Computed values

Compound & Symmetry & System & Method & Remark & Result & observed \\
\hline
(12-1) Ga11WSe30 surface & P1 & - & r²SCAN+rVV10 & may be polar & surface energy per unit area 0.29 J m⁻² & - \\
Ca4Nb2O9 & P2_1/c & - & HSE06 (on a learned potential's structures, which DFT didn't relax again where its forces were small, with any size correction from that potential's own relaxations, and in HSE06's lattice) & - & HSE06 migration barrier of interstitial Cu along the lowest-energy path 0.677 eV & - \\
GdTiO3 & Pnma & neutral O vacancy, O-rich & DFT (r2SCAN) & - & E_f 6.48 eV & - \\
Ag2HgSnSeS3 & Cm & - & HSE06 with spin-orbit coupling where it matters, at 300 K & - & m*_DOS,h (HSE06) 1.02 m_e & - \\
Ti2VO6 & P42/mnm & (110) surface & r²SCAN+U+rVV10 & - & IP 6.16 eV & - \\
Ce3GeTe2 & C2/m & - & DFT (r2SCAN) & - & formation energy per atom -1.54 eV/atom & - \\
CaSc8In23 & P4/mmm & isolated Ca solute atom & DFT (r2SCAN) & with the Ca on Sc & solution energy E_sol of the solute -1.47 eV; dopant solution energy at the solubility limit 0.24 eV; volume change per dopant atom 9.9 Å3; binding energy of the impurity-vacancy pair -0.03 eV & - \\
cubic perovskite SrTaO3 & Pm-3m & - & r²SCAN+rVV10 & - & formation energy per atom -3.18 eV/atom & - \\
GdNi3 & R-3m & - & DFT (r2SCAN) & - & net magnetic moment μ 1.64 μB per atom & saturation moment per atom = 1.637 μB \\
La2Al2Ge & Cmcm & - & r²SCAN+rVV10 & - & elongation of the equilibrium crystal shape 1.14; flatness of the Wulff construction 1.41; area fraction of the dominant facet family in the Wulff shape 47 %; mean specific surface energy of the Wulff polyhedron 0.998 J m⁻²; E_form (5 nm NP) -0.509 eV/atom; particle sphericity from the Wulff construction 0.88 & - \\
xenotime erbium(III) phosphate & - & - & DFT (r2SCAN) & - & bulk elastic modulus 162 GPa & bulk modulus = 168 GPa \\
Ru5Rh7 & Cmmm & - & RPBE & −0.91 eV on another face & DFT-RPBE adsorption energy of CO relative to that of COOH -0.56 eV & - \\
barium tritelluride & P-42_1m & - & DFT (r2SCAN) & - & optical dielectric constant calculated with r2SCAN 10.49 & - \\
MnAl5 & P-62m & - & DFT (r2SCAN) & - & largest atom-resolved magnetic moment 2.88 μ_B; spontaneous magnetization 0.00 T; absolute spin polarisation at the Fermi level 0.00 %; energy advantage of parallel spin alignment over the best alternative arrangement -194 meV per magnetic atom & - \\
(110) chalcopyrite cadmium germanium diarsenide surface & - & - & DFT (r2SCAN) & on (110), C next to Ge, O to As and Cd & r2SCAN CO2(g) dissociative chemisorption barrier 1.688 eV; E_a(CO2* dissociation, r2SCAN) 1.88 eV; CO2 dissociation TS energy (r2SCAN) 1.69 eV; DFT-r2SCAN energy of side-by-side CO2 dissociation products 1.64 eV & - \\
SmNiP & P6_3/mmc & - & DFT (r2SCAN) & - & D_calc 7.51 g/cm3; decomposition energy (negative if stable) 7 meV atom⁻¹; Fermi-level density of states 0.57 per eV per atom & - \\
LiTeBr4 & P-1 & - & hybrid DFT (HSE06) & - & computed band gap 2.21 eV & - \\
Hg2CdTe3 & Imm2 & - & r²SCAN+rVV10 & - & D_calc 7.15 g/cm3; decomposition energy (negative if stable) 4 meV atom⁻¹; cohesive energy 2.00 eV/atom & - \\
Bi7In9O24 & P1 & spin-restricted & r²SCANh & - & computed band gap 3.74 eV & - \\
Sr2PdAl & R3m & - & optB86b-vdW & - & mean atomic volume 33.3 A^3/atom & - \\
SrGd2O4 & Pnma & interstitial Br & DFT (r2SCAN) & with one O atom pushed out of its site, with the framework broken & E_b of one added Br atom -3.21 eV & - \\
(310) Hf4CN surface & I4_1md & - & DFT (r2SCAN) & - & surface energy per unit area 2.33 J m⁻² & - \\
(111) Ca2NbO4 surface & Pbam & - & r²SCAN+rVV10 & - & IP 2.49 eV & - \\
Sr3Al2O6 & P21 & - & r²SCAN+rVV10 & - & modulus of rigidity 32 GPa; E 85 GPa & - \\